DFT results

We ran a calculation of effective masses (r2SCAN on HSE06+D3's structure, without spin-orbit coupling) on CuGe₂P₃ [Cmc2₁] and found that its average effective mass of holes is 0.50 m₀, its conduction-band density of states effective mass is 0.99 m₀, its electron effective mass in the lightest direction is 0.31 m₀, its effective electron mass m_n* in the direction of largest mass is 0.35 m₀, its energy separation to the next conduction band at the CBM is 0.03 eV and its hole DOS mass is 0.63 m₀. In the lab, CuGe2P3 (F-43m) shows a hole mass of 0.56 m_e (optical effective mass, p-type, Hall and infrared reflectivity).
When Be₂ZnS₃ [Cc] is calculated with HSE06, the calculated band gap E_g is 4.10 eV.
We ran r²SCAN on CaSi₂ [Cmmm] and found that its volume per atom is 20.7 Å³/atom. Experiment gives CaSi2 (P-3m1) a volume of 22.25 Å³/atom (diffraction).
When GaS [Pnnm] is calculated with r²SCAN, the net magnetic moment μ is 0.00 μ_B/atom.
We ran PBE on In₃MgAsTe₄ [Cm] and found that its crystal density is 4.96 g/cc, its energy relative to competing phases is 40 meV atom⁻¹, its cohesive energy is 2.74 eV atom⁻¹ and its N(E_F) is 0.01 per eV per atom.
When Bi₂Cd₂Sr [P3̄m1] is calculated with r²SCAN, the volume per atom is 32.7 Å³/atom.
We ran r²SCAN on In₄Pa₃ [P4/mbm] (remark: the magnetic order is undecided) and found that its max. atomic moment is 0.53 μ_B, its magnetization is 0.13 T, its abs(P(E_F)) is 15 % and its lowest energy among non-FM spin configurations, referenced to FM is 0.9 meV per magnetic atom.
When Ti2GaC MAX phase [P63/mmc] is calculated with r²SCAN, the minimum over directions of the r2SCAN phonon-limited resistivity ρ at 300 K is 10.79 micro-ohm cm, the r2SCAN electrical resistivity anisotropy ratio (max/min) is 4.92, the phonon-limited resistivity at 77 K from the Ziman formula (r2SCAN) is 1.55 micro-ohm cm, the temperature coefficient of the phonon-limited resistivity at 300 K in r2SCAN is 0.42 % per K, the electron mean free time in the Drude model at 300 K is 22.3 fs and the plasma energy ħω_p (r2SCAN) is 3.87 eV.
When NbSCl [P63mc] is calculated with r2SCAN+rVV10, the ΔH_f is -1.46 eV atom⁻¹.
We ran r2SCAN+rVV10 on Hf₂Sc₃NaCs₂S₁₀ [Cm] and found that its crystal density is 3.80 g/cc, its energy relative to competing phases is 38 meV atom⁻¹ and its cohesive energy is 5.27 eV atom⁻¹.
When CaNiN2 [Amm2] is calculated with r²SCAN, the crystal density is 4.50 g/cc, the energy relative to competing phases is 214 meV atom⁻¹, the cohesive energy is 4.44 eV atom⁻¹ and the N(E_F) is 0.33 per eV per atom.
When NbTaBaO₆ [Pmc2₁] is calculated with PBEsol, the ΔH_f is -3.00 eV atom⁻¹.